DFT results

rock-salt NaF | GW (G0W0@PBE) | calculated energy gap 10.64 eV [expt.: band gap 11.5 eV (approximate)]
WTiC (R3m) | DFT (PBEsol) (remark: doubtful: the cell is unstable against strain in DFT) | second-order elastic constant C<sub>11</sub> 370.1 GPa | second-order elastic constant C<sub>12</sub> 153.2 GPa | second-order elastic constant C<sub>13</sub> 178.3 GPa | second-order elastic constant C<sub>33</sub> 360.2 GPa | second-order elastic constant C<sub>44</sub> -56.05 GPa
HfNiGe (F-43m) | WC | formation energy -0.80 eV/atom
SbAl (I4<sub>1</sub>/amd) | PET-OMAD-S (machine-learned potential) | atomic volume 22.2 Å³/atom [expt.: SbAl (F-43m): volume 28.86 Å³/atom (diffraction)]
TiCuAl (I4mm) | r2SCAN meta-GGA | atomic volume 14.3 Å³/atom
BN (F-43m), +1% biaxial strain in the (001) plane, other dimensions held | GW (G0W0@PBE) | calculated minimum direct band gap 10.83 eV [expt.: BN (hexagonal (layered), P63/mmc): smallest direct gap 6.42 eV (film, 300 K, photocurrent excitation spectroscopy)]
zinc-blende ZnS, +1% biaxial strain in the (001) plane | PET-OMAD-S (machine-learned potential) | strain-induced change in total energy 1.037 meV per atom | average in-plane normal stress (+ tensile, − compressive) 0.871 GPa
Ta<sub>2</sub>RuAl (I4/mmm) | r2SCAN meta-GGA | formation energy -0.21 eV/atom
NbFeSb (F-43m), at 3 GPa | HSE06 hybrid DFT | calculated minimum direct band gap 2.060 eV
D022 TiAl3 (I4/mmm), +1.6% uniaxial strain along [001] | DFT (PBE) | atomic volume 16.1 Å³/atom
zinc-blende Sn<sub>0.5</sub>Ge<sub>0.5</sub>, +1.5% biaxial strain in the (001) plane | GFN1-xTB (tight binding) | atomic volume 28.6 Å³/atom
ZnIn<sub>2</sub> (Fm-3m), on the lattice of AuIn2 | WC (remark: doubtful) | average band velocity magnitude at E<sub>F</sub> 13.74 10⁵ m/s
CuAu-ordered Ga2PAs (P-4m2), +0.75% biaxial strain in the (001) plane | GFN1-xTB (tight binding) | atomic volume 23.3 Å³/atom
GaAl<sub>2</sub>AsSb<sub>2</sub> (Cm) | PET-MAD-S 1.6 (machine-learned potential) | polycrystalline shear modulus in the Voigt-Reuss-Hill approximation 31.98 GPa | Hill Young's modulus E<sub>H</sub> 80.43 GPa | Poisson's ratio (Voigt–Reuss–Hill average) 0.257 | empirically estimated Vickers hardness 4.830 GPa | longitudinal acoustic velocity (polycrystalline average) 4.648 km s⁻¹ | speed of sound (shear waves, polycrystal) 2.657 km s⁻¹
HfVGe<sub>2</sub> (P4/mmm) | r2SCAN meta-GGA (remark: not the ground state; doubtful) | second-order elastic constant C<sub>44</sub> 18.35 GPa | Poisson's ratio (Voigt–Reuss–Hill average) 0.343
D022 NbGa<sub>3</sub>, +1.5% biaxial strain in the (001) plane, other dimensions held | r2SCAN meta-GGA (remark: doubtful) | intraband plasma frequency ω<sub>p</sub> (E ∥ ab) 2.076 eV
zinc-blende BP (F-43m) | PBEsol on HSE06 bands with spin–orbit coupling | direction-averaged μ<sub>e</sub> at 300 K 1400 cm²/(V s) | electron mobility along the stress direction at 300 K 1400 cm²/(V s) | average μ<sub>e</sub> perpendicular to the stress direction at T = 300 K 1400 cm²/(V s) | direction-averaged hole drift mobility at 300 K 1020 cm²/(V s) | longitudinal hole mobility μ<sub>h</sub> (along the stress, T = 300 K) 1020 cm²/(V s) | mean hole mobility transverse to the applied stress at 300 K 1020 cm²/(V s) [expt.: electron mobility 120 cm²/(V s) (zincblende, 300 K, drift mobility), hole mobility 70 cm²/(V s) (sphalerite, low-temperature, 298 K)]
rock-salt ZrN (Fm-3m), -1.5% biaxial strain in the (001) plane | r2SCAN meta-GGA | in-plane ρ<sub>0</sub> × λ (⊥ c) 6.464 10⁻¹⁶ Ω m² | ρ × λ parallel to the c axis 6.696 10⁻¹⁶ Ω m² | strain-induced change in total energy 11.41 meV per atom | average in-plane normal stress (+ tensile, − compressive) -10.33 GPa
CdCl2-type CdBr2 (R-3m), +1.2% biaxial strain in the (0001) plane | rev-vdW-DF2 | atomic volume 29.5 Å³/atom
Al, -2% uniaxial strain along [001] | DFT (PBEsol) | atomic volume 16.0 Å³/atom [expt.: unstrained Al (Fm-3m): volume 16.41 Å³/atom (diffraction)]
C15 ScAl<sub>2</sub> (Fd-3m) | MACE-MPA-0 (machine-learned potential) | atomic volume 18.3 Å³/atom
NaCl-type BaO, at 6 GPa | DFT-LDA | polycrystalline shear modulus in the Voigt-Reuss-Hill approximation 43.82 GPa | Hill Young's modulus E<sub>H</sub> 116.5 GPa | second-order elastic constant C<sub>11</sub> 212.0 GPa | second-order elastic constant C<sub>12</sub> 63.94 GPa | second-order elastic constant C<sub>44</sub> 30.41 GPa [expt.: BaO (Fm-3m) at ambient pressure: C11 126 GPa, C12 50 GPa (experimental value quoted from Madelung's handbook); BaO (NaCl structure, Fm-3m) at ambient pressure: C44 34 GPa; BaO (cubic, Fm-3m) at ambient pressure: shear modulus 36 GPa (single crystal, 298 K, Hill average from single-crystal moduli)]
SrGe<sub>4</sub> (I4/mmm) | WC | calculated energy gap 0.00 eV
ordered AlP<sub>0.5</sub>As<sub>0.5</sub> (R-3m) | DFT (PBEsol) | N(E) within ~0.2 eV of E<sub>F</sub> 0.315 states/eV per atom | average band velocity magnitude at E<sub>F</sub> 7.184 10⁵ m/s | polycrystalline shear modulus in the Voigt-Reuss-Hill approximation 48.85 GPa | Hill Young's modulus E<sub>H</sub> 125.7 GPa | second-order elastic constant C<sub>11</sub> 161.0 GPa | second-order elastic constant C<sub>12</sub> 63.89 GPa
B1 SrO, -2% biaxial strain in the (001) plane | DFT (PBE) | atomic volume 17.1 Å³/atom [expt.: unstrained SrO (Fm-3m): volume 17.19 Å³/atom (298 K, diffraction)]
cubic BAs | PBE+D3(BJ) | atomic volume 13.6 Å³/atom [expt.: volume 13.63 Å³/atom (diffraction)]
ordered Hf<sub>0.5</sub>Zr<sub>0.5</sub>C (P4/nmm) | r2SCAN meta-GGA | formation energy -1.10 eV/atom
BeSO<sub>4</sub> (I-4) | r2SCAN meta-GGA | formation energy -2.03 eV/atom [expt.: formation enthalpy -1205.2 kJ/mol (298 K)]
γ-CuBr (F-43m) | PET-OMAD-S (machine-learned potential) | atomic volume 21.8 Å³/atom [expt.: volume 23.09 Å³/atom (diffraction)]
Ta3Nb (Fm-3m) | LAK (remark: doubtful: it includes the strain energy of another functional's geometry) | mixing energy relative to Nb and Ta in the Im-3m structure 5.772 meV per atom
B1 KH | PET-OMAD-S (machine-learned potential) | bulk modulus B 14 GPa [expt.: bulk modulus 15.6 GPa (powder, high-pressure X-ray diffraction)]
CdCl<sub>2</sub> (R-3m), +2.4% biaxial strain in the (0001) plane | PBE+D3(BJ) | lattice strain Δd/d<sub>0</sub> of the (0001) planes -2.415 %